With HSE06, we obtain for Mo2Se3Te (P3m1) (-2.4% uniaxial strain along [11-20]) a theoretical band-gap energy of 1.02 eV. When Mo2Se3Te (alloy, P63/mmc) is measured, the optical gap is 1.42 eV (1 layer, photoluminescence peak).
With PBE, we obtain for TiVO4 (Pmc21) ((001) in-plane biaxial strain of +2%) a DOS within ~0.4 eV of E_F of 0.218 states/eV per atom, a DOS spin polarization near E_F of 76.32 %, a largest local spin magnetic moment μ_spin of 1.015 μ_B, a strain energy of 6.573 meV atom⁻¹ and a direction-averaged in-plane stress σ_ip (positive for tension) of 3.467 GPa.
Calculations on LiFeP (P4/nmm) (uniaxially strained by -3% along [001]) with LDA yield a volume per atom of 12.3 Å³ per atom.
With LDA, we obtain for ordered AlP0.875Sb0.125 (R3m) a heat of formation of -0.55 eV/atom.
Calculations on Ga4As3Bi (Pmm2) with PW91 yield a DOS within ~0.2 eV of E_F of 0.014 states/eV per atom.
With SevenNet-l3i5 (machine-learned potential), we obtain for Ti3Sn (Pm-3m) (uniaxial strain ∥ [001]: +1.5%, transverse dimensions constant) a lowest optical phonon frequency at Γ (imaginary shown as negative) of 90.23 cm^-1.
Calculations on InGa2AlP4 (Amm2) (-3% biaxial (100) strain at constant perpendicular cell length) with PBEsol (remark: without LO-TO splitting) yield a top zone-centre optical mode of 450 cm^-1.
Calculations on HfZr2O6 (P-3m1) (under 4 GPa) with PBE yield a theoretical band-gap energy of 3.47 eV.
Calculations on MoCrO6 (Amm2) with r2SCAN+rVV10 yield a hole effective mass (harmonic mean over directions) of 1.466 m_0.
Calculations on Mg2CdZn5S8 (R3m) with PBE yield a heat of formation of -0.92 eV/atom.
Calculations on Co6PtNi (P-6m2) (uniaxially strained by -1% along [11-20]) with PBEsol yield an average lateral strain of 0.284 %.
Calculations on TaVC (P3m1) with PBE yield a heat of formation of -0.53 eV/atom.